LDA gives YAlAs2 in P4/mmm (on the lattice of ScAlAs2) a single-crystal elastic constant C33 of 270.1 GPa, a single-crystal elastic constant C44 of 18.09 GPa and a VRH Poisson's ratio of 0.323. As measured, MgTiO3 (R-3) has a longitudinal speed of sound of 8.38 km/s (ilmenite structure, polycrystal), a transverse speed of sound of 4.49 km/s (ilmenite structure, polycrystal) and a Debye temperature of 687 K (from elastic constants, from the density and sound velocities measured by Liebermann). r2SCAN+D3(BJ) predicts that geikielite (MgTiO₃) in R3̄ has a single-crystal elastic constant C33 of 288.2 GPa, a single-crystal elastic constant C44 of 89.49 GPa, a VRH Poisson's ratio of 0.274, a longitudinal wave velocity of the polycrystalline aggregate of 8.923 km s⁻¹, a shear sound speed (polycrystalline) of 4.975 km s⁻¹ and a Debye temperature from elastic constants of 762.5 K. LDA gives rhombohedral NiSnCl₆ in R3 a single-crystal elastic constant C33 of 34.33 GPa, a single-crystal elastic constant C44 of 9.65 GPa and a VRH Poisson's ratio of 0.264. PBEsol predicts that tetragonal InGaN₂ in P4̄m2 has a single-crystal elastic constant C33 of 219.8 GPa and a single-crystal elastic constant C44 of 104.9 GPa. PBE predicts that tetragonal Ba₂ZrTiO₆ in P4/mmm has a single-crystal elastic constant C33 of 286.6 GPa and a single-crystal elastic constant C44 of 97.91 GPa. GFN1-xTB (tight binding) gives trigonal Ag₃IBr₂ in P3̄m1 a single-crystal elastic constant C33 of 61.33 GPa and a single-crystal elastic constant C44 of 16.47 GPa. Experimentally, CdTe (F-43m) has a longitudinal speed of sound of 3.08 km/s. Experimentally, CdTe (cubic, F-43m) has a Debye temperature of 160 K. Experimentally, CdTe (zincblende, F-43m) has a Poisson's ratio of 0.41 and a transverse speed of sound of 1.7 km/s (300 K). r2SCAN gives hexagonal CdTe a single-crystal elastic constant C33 of 70.40 GPa, a single-crystal elastic constant C44 of 11.40 GPa, a VRH Poisson's ratio of 0.349, a longitudinal wave velocity of the polycrystalline aggregate of 3.217 km s⁻¹, a shear sound speed (polycrystalline) of 1.551 km s⁻¹ and a Debye temperature from elastic constants of 158.2 K. PBEsol gives tetragonal ScInN₂ in P4/mmm a single-crystal elastic constant C33 of 309.8 GPa and a single-crystal elastic constant C44 of 129.9 GPa.